Computed values

compound  space group  system  method  volume [Å³ per atom]  measured
L12 YPt3  Pm-3m  +2% biaxial strain in the (001) plane  PET-OMAD-S (machine-learned potential)  17.0  unstrained YPt3 (Pm-3m): volume = 16.93 Å³/atom (diffraction)
cadmium(II) selenide (CdSe)  Fm-3m  -  r²SCAN  23.0  CdSe (P63mc): volume = 28.05 Å³/atom (diffraction)
C  Fd-3m  -0.8% biaxial strain in the (001) plane  GGA-PBEsol  5.5  unstrained C (Fd-3m): volume = 5.67 Å³/atom (303 K, diffraction)
MgCNi<sub>3</sub>  Pm-3m  -  AM05  10.7  -
ZnSiN2  R3m  -  GGA-PBE  10.8  -
WC-type niobium mononitride  P-6m2  -  RPBE+SOC  11.1  volume = 10.44 Å³/atom (diffraction)
2H-SiC  P63mc  -1.5% biaxial strain in the (10-10) plane  EDIP (force field)  10.2  unstrained SiC (P63mc): volume = 10.34 Å³/atom (diffraction)
Pt<sub>2</sub>Si<sub>3</sub>  P-3m1  -  GGA-PBE  16.3  -
rock-salt CsF  Fm-3m  at 1 GPa  GGA-PBEsol  25.5  CsF (Fm-3m) at ambient pressure: volume = 27.11 Å³/atom (diffraction)
alpha-quartz SiO2  P3121  +1% biaxial strain in the (0001) plane  BKS (force field)  12.9  unstrained SiO2 (P3221): volume = 12.55 Å³/atom (diffraction)
sellaite (magnesium difluoride)  -  ε_[001] = -1%, uniaxial  LAK  10.7  unstrained MgF2 (P42/mnm): volume = 10.88 Å³/atom (diffraction)
TiTaGe<sub>2</sub>  R-3m  -  GGA-PBEsol  17.1  -
rorisite (CaFCl)  P4/nmm  +1.5% biaxial strain in the (001) plane  r²SCAN  17.3  unstrained CaFCl (P4/nmm): volume = 17.23 Å³/atom (diffraction)
zinc-blende gallium(III) arsenide  F-43m  +1.2% equibiaxial strain in (001)  PET-MAD-S 1.6 (machine-learned potential)  23.1  unstrained GaAs (F-43m): volume = 22.59 Å³/atom (diffraction)
β-sodium azide  -  under 10 GPa  LDA  10.8  -
cubic tantalum monocarbide  -  -1.6% equibiaxial strain in (001)  r²SCAN  10.8  unstrained TaC (Fm-3m): volume = 11.04 Å³/atom (diffraction)